Simulation summary

In the lab, Co (P63/mmc) shows a volume of 11.07 Å³/atom (diffraction). When hcp cobalt metal is calculated with PBEsol, the volume is 10.3 Å³ per atom.
We ran r²SCAN on rhombohedral Cu5MnF8 (No. 166) and found that its largest spin moment on one atom is 4.610 μB.
We ran r2SCAN+rVV10 on InBi (P4/nmm) and found that its mean Fermi velocity is 6.709 10⁵ m/s.
In experiments on ZrO2 (P21/c), the band gap is 5.5 eV. When monoclinic zirconium oxide is calculated with HSE06, the calculated band gap is 5.24 eV.
When rhombohedral InB3P2Sb2 (No. 160) is calculated with SevenNet-0 (machine-learned potential) (remark: without LO-TO splitting), the highest zone-center phonon frequency is 691 cm⁻¹.
We ran LDA on tetragonal Mg2ZnN2 (No. 139) (remark: doubtful: it includes the strain energy of another functional's geometry) and found that its formation energy is -0.72 eV per atom.
When tetragonal neodymium copper oxide (Nd2CuO4) (No. 139) (+1.5% equibiaxial strain in (001), other strain components zero) is calculated with CHGNet 0.3.0 (machine-learned potential), the energy relative to the unstrained cell is 6.394 meV/atom and the mean in-plane stress, positive in tension is 4.894 GPa.
We ran MACE-MPA-0 (machine-learned potential) on Sr2CuTl2O6 (Cmce) (-2.4% uniaxial strain along [010], other dimensions held) and found that its energy relative to the unstrained cell is 3.530 meV/atom and its uniaxial stress, positive in tension is -3.235 GPa.
When Hf5TiN6 (P2/m) is calculated with PET-OMat-S (machine-learned potential), the formation energy is -1.80 eV per atom.
When monoclinic AlIn2GaN4 (No. 8) is calculated with TPSS, the hole mass (harmonic mean over directions) is 0.252 m_e.
When rhombohedral InAlO3 (No. 167) (at the lattice parameters of YAlO3) is calculated with PBEsol (remark: without LO-TO splitting), the highest zone-center phonon frequency is 690 cm⁻¹.
When InGaAsSb (R3m) (-3% biaxial strain in the (0001) plane) is calculated with PBE, the volume is 28.8 Å³ per atom.
We ran LDA on tetragonal mercury(II) hydride (HgH2) (No. 136) and found that its elastic constant C33 is 41.36 GPa, its elastic constant C44 is 10.60 GPa and its Poisson's ratio (Hill average) is 0.328.
When In4GaBAs6 (Cm) is calculated with LDA, the formation energy is -0.05 eV per atom.
When monoclinic RuCo (No. 8) (-4.5% uniaxial deformation along [001]) is calculated with PET-OMat-S (machine-learned potential), the energy relative to the unstrained cell is 29.39 meV/atom and the uniaxial stress, positive in tension is -18.57 GPa.
Experimentally, unstrained TiO2 (P42/mnm) has a volume of 10.41 Å³/atom (diffraction). We ran PET-OMAD-S (machine-learned potential) on trigonal titania (TiO2) (No. 154) (+0.8% (0001) biaxial strain) and found that its volume is 19.7 Å³ per atom.
When tetragonal ordered ZnSe0.5Te0.5 (No. 115) (+1% (100) biaxial strain) is calculated with RPBE, the energy relative to the unstrained cell is 1.210 meV/atom and the mean in-plane stress, positive in tension is 0.880 GPa.
When hexagonal LiFeN (No. 186) (+1.5% uniaxial deformation along [0001]) is calculated with HSE06, the calculated smallest direct gap is 1.516 eV.
We ran GFN1-xTB (tight binding) on a two-dimensional crystal of carbon (C) (strained +0.8% along both in-plane axes) (remark: without LO-TO splitting) and found that its highest zone-center phonon frequency is 1454 cm⁻¹.
We ran PET-MAD-S 1.6 (machine-learned potential) on rhombohedral ordered AlP0.5As0.5 (No. 160) (-1.2% (0001) biaxial strain) and found that its energy relative to the unstrained cell is 3.435 meV/atom and its mean in-plane stress, positive in tension is -2.119 GPa.
When monoclinic LuScSi2O7 (No. 5) (P = 4 GPa) is calculated with vdW-DF-cx, the volume is 11.7 Å³ per atom.
We ran MACE-MPA-0 (machine-learned potential) on BaSnO2Se (P4/mmm) and found that its formation energy is -1.55 eV per atom.
When trigonal Cd2Zn6S5Se3 (No. 156) (+1% (11-20) biaxial strain) is calculated with PBEsol, the mean electron effective mass is 0.12 electron masses.
We ran LDA on hexagonal ZrVN2 (No. 187) (P = 7.5 GPa) and found that its density of states within about 0.2 eV of the Fermi level is 0.468 states/eV per atom and its mean Fermi velocity is 3.170 10⁵ m/s.
We ran PBE on Ta3RuCo2Si3 (Pmma) and found that its net magnetic moment is 0.13 μB per atom.
We ran PBE+D3 on rhombohedral BiSbS3 (No. 160) and found that its calculated band gap is 0.38 eV.
When wurtzite zinc telluride (+1.6% (0001) biaxial strain) is calculated with PBE, the energy relative to the unstrained cell is 4.092 meV/atom and the mean in-plane stress, positive in tension is 1.431 GPa.
When In3GaSe3S (P3m1) (-1.5% biaxial strain in the (0001) plane) is calculated with PBE+D3(BJ), the energy relative to the unstrained cell is 3.895 meV/atom and the mean in-plane stress, positive in tension is -1.399 GPa.
In the lab, Fe3Pt (Pm-3m) shows an ordered moment of 2.7 μB (ordered fcc, for Fe). When L12 Fe3Pt (Pm-3m) is calculated with LAK, the density of states within about 0.2 eV of the Fermi level is 0.884 states/eV per atom, the mean Fermi velocity is 3.096 10⁵ m/s, the spin polarisation near the Fermi level is -76.81 % and the largest spin moment on one atom is 3.142 μB.
We ran r²SCAN on tetragonal Ga2AsBi (No. 115) (P = 2 GPa) and found that its lattice constant a is 5.234 Å, its lattice constant c is 3.200 Å, its density is 8.017 g/cm³, its mean distance to the nearest neighbour is 2.706 Å, its shortest distance from Bi to its first shell of neighbours is 2.872 Å and its longest distance from Bi to its first shell of neighbours is 3.305 Å.
When trigonal In2NCl (No. 156) is calculated with rVV10, the density is 4.782 g/cm³, the mean distance to the nearest neighbour is 2.483 Å, the lattice constant a is 3.633 Å, the lattice constant c is 33.91 Å and the mean distance from the In site to its 3 nearest neighbours is 2.483 Å.
We ran r²SCAN on CuAu-ordered In0.5Ga0.5Sb and found that its density is 5.551 g/cm³, its mean distance to the nearest neighbour is 2.720 Å, its lattice constant a is 4.485 Å, its lattice constant c is 6.366 Å and its shortest distance from Ga to another atom is 2.688 Å.